Measurements on MnNiSi (Pnma) find a saturation moment per atom of 0.8733 μB (saturation magnetization). orthorhombic MnNiSi (Pnma) was studied in r²SCAN+rVV10, where its largest atomic moment equals 3.12 μB, its magnetisation equals 0.99 T, its size of the spin polarisation at Fermi level equals 1 % and its lead of parallel spins over the best other order equals 58 meV per magnetic atom.

Within DFT-r2SCAN, orthorhombic Yb2NiH (Cmcm) (remark: the magnetic order is undecided) is found to have a largest atomic moment of 0.28 μB, a magnetisation of 0.05 T, a size of the spin polarisation at Fermi level of 64 % and a lead of parallel spins over the best other order of 0.0 meV per magnetic atom.

K2MnS6 (R-3) was studied in DFT-r2SCAN, where its largest atomic moment equals 2.84 μB, its magnetisation equals 0.00 T and its lead of parallel spins over the best other order equals -67 meV per magnetic atom.

Within DFT-r2SCAN, tetragonal Na4CoO4 (P-42_1c) is found to have a largest atomic moment of 2.97 μB, a magnetisation of 0.50 T and a lead of parallel spins over the best other order of 1 meV per magnetic atom.

Within DFT-r2SCAN, Fe7B3 (P63mc) is found to have a largest atomic moment of 2.52 μB, a magnetisation of 1.97 T, a size of the spin polarisation at Fermi level of 13 % and a lead of parallel spins over the best other order of 79 meV per magnetic atom.

Within DFT-r2SCAN, Li4MnCl6F (I-4m2) is found to have a largest atomic moment of 3.66 μB, a magnetisation of 0.18 T and a lead of parallel spins over the best other order of 5 meV per magnetic atom.

Within DFT-PBE, CeMgAg (P-62m) is found to have a largest atomic moment of 0.90 μB, a magnetisation of 0.00 T, a size of the spin polarisation at Fermi level of 0.0 % and a lead of parallel spins over the best other order of -9 meV per magnetic atom.

Within DFT-r2SCAN, tetragonal KMn2AsS (I4mm) is found to have a largest atomic moment of 3.90 μB, a magnetisation of 0.00 T and a lead of parallel spins over the best other order of -498 meV per magnetic atom.